compound & symmetry & case & method & remark & result & measured \\
\hline
Cs$_2$K$_2$HgSb$_2$ & R$\bar{3}$m & - & DFT-r2SCAN & - & formation energy per atom -0.58 eV atom⁻¹ & - \\
ZrSe3 & P21/m & Co substituting for Se (site 2 of 3), 1 in 24 & PET-OMat-S (machine-learned potential) & doubtful: it includes the strain energy of another functional's geometry & energy of substitution 1.50 eV & - \\
In$_6$AlP$_3$As$_4$ & Cm & point defect $\mathrm{Sn_{As}}$ (site 4 of 4), substitution level 1/12 & DFT-HSE06 & - & near-Fermi-level density of states (DOS, window half-width ≈ 0.4 eV) 0.345 states/eV per atom & - \\
Al3GaS6 & Cm & - & DFT (LDA) & - & calculated energy band gap 2.62 eV & - \\
Co$_2$B & I4/mcm & - & DFT (LDA) & - & near-Fermi-level density of states (DOS, window half-width ≈ 0.4 eV) 1.114 states/eV per atom; spin polarisation near the Fermi level -45.29 %; maximum atom-resolved spin moment 0.882 Bohr magnetons & ordered moment = 0.81 μB (single crystal, for Co, magnetometry) \\
La$_2$PdRh & Pm & - & MACE-MPA-0 (machine-learned potential) & - & atomic volume 24.9 Å³/atom & - \\
La$_4$Ag$_2$O & I4/mmm & (001) slab, 15.1-Å-thick slab & r²SCAN+D4 & - & vacuum work function 2.29 eV & - \\
FePd2Cu & P4/mmm & - & DFT-PBEsol & - & longitudinal wave speed c$_L$ in a polycrystal 5.139 km/s; S-wave velocity of the polycrystalline material 2.553 km/s; Θ$_D$ (elastic) 361.7 K & - \\
Ca$_2$ScSbO$_6$ & P2$_1$/c & - & HISS+SOC & - & calculated energy band gap 6.86 eV & - \\
NiAl$_{12}$ & Im$\bar{3}$ & (001) slab, 3.7-Å-thick slab & DFT-r2SCAN & - & calculated energy band gap 0.00 eV & - \\
Cd$_2$Hg$_2$SeTe$_3$ & Pmm2 & point defect $\mathrm{Br_{Te}}$ (site 1 of 2), substitution level 1/12 & DFT-r2SCAN & - & calculated energy gap between occupied and unoccupied states 0.000 eV & - \\
GdCuO$_2$ & R$\bar{3}$m & - & DFT-r2SCAN & - & hole conductivity effective mass (directional harmonic mean) 1.354 m0; isotropic shear modulus μ (Hill approximation) 32.42 GPa; modulus of elasticity (Hill average) 89.41 GPa; elastic modulus C$_{11}$ 182.0 GPa; elastic modulus C$_{12}$ 69.35 GPa; elastic modulus C$_{13}$ 92.16 GPa & - \\